Task: estimate the r2SCAN result for Cs2FeBrF6 [#139] (FM).
Answer: net magnetization 0.5 Bohr magnetons per atom

Task: estimate the r2SCAN result for tetragonal molybdenum dioxide (-0.75% isotropic strain within the (110) plane).
Answer: net magnetization 0.7 Bohr magnetons per atom

Q: What does HSE06 give for Mn2NiO8 [#147] (parallel (FM) spin order)?
A: The net magnetization is 0.2 Bohr magnetons per atom.

Task: estimate the LDA result for CoPt2Ni5 [I4/mmm] (+1.5% uniaxial strain along [001]).
Answer: net magnetization 0.7 Bohr magnetons per atom

Task: estimate the BLYP result for MnAl [P4/mmm] (-1.5% uniaxial strain along [110]).
Answer: net magnetization 1.1 Bohr magnetons per atom

Task: estimate the PBEsol+U result for La2NiAlO6 [#148].
Answer: net magnetization 0.1 Bohr magnetons per atom

Q: What does r2SCAN+rVV10 give for Cu3As2O8 [#2] (uniaxial strain ∥ [100]: -2.25%) (remark: not the ground state)?
A: The net magnetization is 0.2 Bohr magnetons per atom.

Q: What does HSE06 give for murdochite-type Mg6MnO8 (uniaxial strain ∥ [001]: -0.5%)?
A: The net magnetization is 0.2 Bohr magnetons per atom.

Task: estimate the revTPSS result for Fe12Co3Ni [#221].
Answer: net magnetization 2.3 Bohr magnetons per atom

Task: estimate the PBEsol result for lanthanum chromite [#74].
Answer: net magnetization 0.0 Bohr magnetons per atom

Q: What does r2SCAN give for BaFeO2H [P4/mmm] (spins parallel)?
A: The net magnetization is 0.8 Bohr magnetons per atom.

Task: estimate the PBEsol result for ZrMnIr [Imma].
Answer: net magnetization 0.0 Bohr magnetons per atom

Task: estimate the r2SCAN+D3(BJ) result for TiAlBr6 [#148].
Answer: net magnetization 0.1 Bohr magnetons per atom

Q: What does PBEsol give for Cr2TiTe2Se2 [#8] (uniaxial strain ∥ [100]: -1%)?
A: The net magnetization is 0.9 Bohr magnetons per atom.

Q: What does r2SCAN+SOC give for ordered CrSeCl0.5I0.5 [#25] (under biaxial strain of +3% in the (001) plane, other dimensions fixed)?
A: The net magnetization is 1.0 Bohr magnetons per atom.

Task: estimate the HSE06 result for Na2US3 [#12].
Answer: net magnetization 0.3 Bohr magnetons per atom

Q: What does LDA give for Mn3GeSn2 [P6/mmm] (spins ferromagnetic)?
A: The net magnetization is 1.1 Bohr magnetons per atom.

Task: estimate the MVS result for Ni9InSn2 [#123].
Answer: net magnetization 0.1 Bohr magnetons per atom

Q: What does PBEsol give for K2NiF4-type La2CoO4?
A: The net magnetization is 0.2 Bohr magnetons per atom.

Task: estimate the TPSS result for Mn2FeGa3 [P4/mmm] (remark: doubtful).
Answer: net magnetization 0.5 Bohr magnetons per atom

Q: What does rVV10 give for TaMnSe5 [#11] (uniaxial strain ∥ [010]: -0.75%) (remark: not the ground state)?
A: The net magnetization is 0.5 Bohr magnetons per atom.

Task: estimate the PBEsol result for SrCrF6 [#166].
Answer: net magnetization 0.2 Bohr magnetons per atom

Task: estimate the r2SCAN+D3(BJ) result for VSeTe [#164].
Answer: net magnetization 0.3 Bohr magnetons per atom

Q: What does r2SCAN give for Mo2VSe2Te4 [#156]?
A: The net magnetization is 0.1 Bohr magnetons per atom.

Q: What does HSE06 give for LaFeSe3 [#62] (↑↓↑↓ spin stacking of (001) planes)?
A: The net magnetization is 0.0 Bohr magnetons per atom.

Task: estimate the r2SCAN result for rock-salt chromium monocarbide (-3% isotropic strain within the (001) plane).
Answer: net magnetization 0.9 Bohr magnetons per atom

Task: estimate the LDA+U result for Cs2RbMnO4 [#44] (parallel (FM) spin order).
Answer: net magnetization 0.2 Bohr magnetons per atom

Task: estimate the LDA result for Ti5Cu3Ga2 [#156].
Answer: net magnetization 0.0 Bohr magnetons per atom

Task: estimate the PBEsol result for dicobalt boride [#70] (↑↓↑↓ spin stacking of (100) planes).
Answer: net magnetization 0.0 Bohr magnetons per atom
Experimentally, Co2B (I4/mcm) has a saturation moment per atom of 0.5222 μB (single crystal, easy-axis spontaneous magnetization from Arrott-Belov plots).

Task: estimate the PBEsol result for YMn2Sn2 [I4/mmm] (remark: not the ground state).
Answer: net magnetization 0.9 Bohr magnetons per atom

Task: estimate the r2SCAN+rVV10 result for Fe3Co3Pd4 [P3m1].
Answer: net magnetization 1.6 Bohr magnetons per atom

Task: estimate the TASK result for MnBiO4 [#141] (parallel (FM) spin order).
Answer: net magnetization 0.3 Bohr magnetons per atom